Compound; Space group; Case; Method; Result; measured
Zn₂SnGeO₆; R3; -; LDA; calculated electronic band gap 1.97 eV; -
ZnSc₂Se₂Te₂; C2; on the lattice of ZnAl2Se2Te2; PBEsol; calculated electronic band gap 0.82 eV; -
ordered AlSb₀.₇₅As₀.₂₅; P4̄3m; -; GW (G0W0 from PBE); calculated direct band gap 1.463 eV; -
Si₂GeO₆; C2; -3% biaxial strain in the (001) plane, other dimensions held; rigid-ion Morse (force field); "E_strain 6.269 meV atom⁻¹; mean in-plane normal stress in the tension-positive convention -2.620 GPa"; -
ZnPb3O4; P4mm; +1% uniaxial strain along [100], other dimensions held; PBE+D3(BJ); "harmonic average of the effective mass of holes over crystal directions 2.250 m_0; E_strain 0.335 meV atom⁻¹; uniaxial tensile stress (negative in compression) 0.856 GPa"; -
ordered Sn₀.₁₂₅Si₀.₈₇₅; P3m1; -1% biaxial strain in the (0001) plane; r2SCAN; "N(E) within ~0.2 eV of EF 0.069 states/eV per atom; E_strain 2.885 meV atom⁻¹; mean in-plane normal stress in the tension-positive convention -2.116 GPa"; -
Ti₃Hf₂CrN₆; P6̄; -; MACE-MPA-0 (machine-learned potential); "C44 76.69 GPa; νH 0.319; longitudinal sound velocity vl (polycrystalline) 6.445 km/s; shear sound speed (polycrystalline) 3.323 km/s; elastic Debye temperature θD 496.3 K"; -
cubic CsPbBr3; Pm-3m; -; PBEsol; "a 5.866 Å; crystal density 4.770 g/cm³; mean NN distance 3.176 Å"; "a = 5.874 Å (cubic perovskite); CsPbBr3 (orthorhombic, Pnma): density = 4.87 g/cm³ (300 K)"
InAlPAs; R3m; +1% biaxial strain in the (10-10) plane; LDA; calculated direct band gap 0.629 eV; -
PtAuNi₂Si₂; P3m1; -1.5% biaxial strain in the (0001) plane; r2SCAN; "N(E) within ~0.2 eV of EF 0.392 states/eV per atom; E_strain 3.926 meV atom⁻¹; mean in-plane normal stress in the tension-positive convention -2.859 GPa"; -
Ta₂O₅; Pmm2; +3% uniaxial strain along [010]; r2SCAN; calculated direct band gap 3.106 eV; unstrained Ta2O5 (Amm2): band gap = 4.0 eV (powder, diffuse reflectance)
CdZnCl4; -; sheet, +1.2% biaxial strain in its plane; LDA; "E_strain 1.820 meV atom⁻¹; average in-plane stress (tensile positive) 0.622 N/m"; -
GeSi4C5; R3m; -; SevenNet-l3i5 (machine-learned potential); V/N 11.4 Å^3/atom; -
InSn; P6₃/mmc; +0.5% biaxial strain in the (11-20) plane; PBEsol; lattice strain perpendicular to the (112̄0) planes -0.775 %; -
PbGe₂C; R3m; -; PBEsol; "crystal density 7.329 g/cm³; mean NN distance 2.185 Å; a 3.868 Å; lattice constant c 19.12 Å; mean distance between the lead site and the 3 closest atoms 2.355 Å"; -
HfTaSe4; C2/m; -3% biaxial strain in the (001) plane; PBE+D3(BJ); "distance from Hf to its farthest first-shell neighbor 2.649 Å; lattice strain perpendicular to the (001) planes 1.762 %"; -